We ran SevenNet-0+D3(BJ) (machine-learned potential) on Lu4Ti3O12 in R-3 ((0001) biaxial strain, ε_∥ = -3%, ε_⊥ = 0) and found that its strain-induced change in total energy is 33.75 meV per atom and its average in-plane stress (σ_xx + σ_yy)/2 (tensile > 0) is -17.48 GPa.
When Nb2Mo4IrPt in Pm (-1.6% [010] uniaxial strain) is calculated with r2SCAN meta-GGA, the theoretical energy band gap is 0.00 eV.
When VAg3 in Pm-3m is calculated with LAK, the net spin moment is 0.96 μB per atom.
We ran DFT-LDA on MnAu3B2C2 in P-6m2 (in the MnRh3B2C2 lattice) and found that its net spin moment is 0.12 μB per atom.
We ran GFN1-xTB (tight binding) on 2H-tungsten(IV) sulfide (remark: doubtful: it relaxed to a cell whose proportions differ from the given one's by over 8%) and found that its softest optical mode frequency at q = 0 (negative if unstable) is 23.55 cm^-1.
We ran WC on Ga3LuO6 in R3 and found that its theoretical E_g (direct) is 2.764 eV.
When a sheet of Ti2Sn2TeS3Se4 is calculated with DFT (PBEsol), the DOS near E_F (about ±0.2 eV) is 0.225 states/eV per atom.
When EuAgBi in P63/mmc (+2% equibiaxial strain in (0001)) is calculated with DFT (PBEsol), the theoretical energy band gap is 0.00 eV.
When Bi2SbS3 in P3m1 is calculated with DFT-LDA, the Hill shear modulus is 26.26 GPa, the aggregate Young's modulus Y (VRH) is 66.92 GPa, the c11 is 99.10 GPa, the c12 is 38.58 GPa, the c13 is 33.82 GPa and the c33 is 55.35 GPa.
We ran PET-OMAD-S (machine-learned potential) on anhydrous magnesium chloride in Pnnm and found that its incompressibility is 33 GPa.
We ran vdW-DF-cx on WMoSe4 in P-6m2 and found that its softest optical mode frequency at q = 0 (negative if unstable) is 33.15 cm^-1.
When In3GaTe2Se2 in F222 (at 1.5 GPa) is calculated with DFT-LDA, the volume per atom is 25.7 Å^3/atom.
When Cu2AlGaO4 in Imm2 (+1% equibiaxial strain in (001)) is calculated with r2SCAN meta-GGA, the maximum distance from Cu to its first-shell neighbors is 1.883 angstrom and the strain perpendicular to the (001) plane is -0.636 %.
We ran DFT (PBE) on a two-dimensional (2D) nanosheet of Ta3SeS5 (remark: doubtful) and found that its WF is 4.91 eV.
We ran r2SCAN meta-GGA on CrWN2 in Pmm2 (remark: doubtful) and found that its volume per atom is 9.2 Å^3/atom.
When GdAu2Ga2 in P4/nmm is calculated with PBE+U, the maximum local spin moment is 6.960 μB.
When Pb2ZrTiO6 in Pmm2 (started as Pm) is calculated with DFT (PBEsol), the volumetric mass density is 7.936 g/cm³, the average nearest-neighbor distance is 2.036 angstrom, the unit cell dimension a is 4.011 angstrom, the cell parameter along the b axis is 7.940 angstrom, the cell length c is 4.268 angstrom and the min. NN distance for Pb is 2.475 angstrom.
We ran r2SCAN meta-GGA on Ti3V3Al2C4 in P-3m1 and found that its DOS near E_F (about ±0.4 eV) is 0.380 states/eV per atom.
When Fe2CuPtB4 in Pm is calculated with SCAN, the net spin moment is 0.41 μB per atom.
When HfMoSe5 in I4mm is calculated with PET-OMat-S (machine-learned potential), the volume per atom is 40.8 Å^3/atom.
When PAsO4 in Pnma (-1.6% equibiaxial strain in (001)) is calculated with PBE+D3(BJ), the volume per atom is 12.8 Å^3/atom. Experiment gives unstrained PAsO4 (Pnma) a volume of 12.71 Å³/atom (diffraction).
When γ-Zn3P2O8 is calculated with DFT (PBEsol), the theoretical E_g (direct) is 3.691 eV.
When YSc6InN8 in Cmmm (+3% biaxial strain in the (001) plane) is calculated with DFT (PBE), the average electron effective mass is 0.28 m_e.
When ordered GeS0.25Se0.75 in Pm (-1.6% equibiaxial strain in (001)) is calculated with rev-vdW-DF2, the maximum distance from S to its first-shell neighbors is 2.490 angstrom and the strain perpendicular to the (001) plane is 0.518 %.
We ran rev-vdW-DF2 on TeCrO6 in Amm2 (in the WCrO6 lattice) and found that its average nearest-neighbor distance is 1.771 angstrom and its average Te-site bond length (6 nearest neighbors) is 1.942 angstrom.
When ordered MoS0.25Se1.75 in Pm (+3% equibiaxial strain in (001)) is calculated with DFT-LDA, the average electron effective mass is 0.65 m_e.
We ran WC on ordered Ge0.25Si0.75O2 in P3m1 (remark: doubtful: it includes the strain energy of another functional's geometry) and found that its heat of formation is -2.47 eV atom⁻¹.
When LiPdIn2 in Fm-3m is calculated with vdW-DF, the volume per atom is 19.9 Å^3/atom.
We ran DFT (PBEsol) on InAlO3 in I4/mcm and found that its average electron effective mass is 0.22 m_e.
When ordered Rb0.5Li1.5O in P-3m1 is calculated with r²SCAN+D3(BJ), the orientationally averaged effective hole mass (harmonic average) is 6.475 m_e.
When ordered SnS0.5Se0.5 in P4/mmm is calculated with optB88-vdW, the heat of formation is -0.51 eV atom⁻¹.
When FeNiO2 in P4/mmm ((001) biaxial strain, ε_∥ = -2.25%, ε_⊥ = 0) is calculated with DFT (PBE), the average nearest-neighbor distance is 2.107 angstrom, the minimum first-shell distance around Fe is 2.107 angstrom and the maximum distance from Fe to its first-shell neighbors is 2.108 angstrom.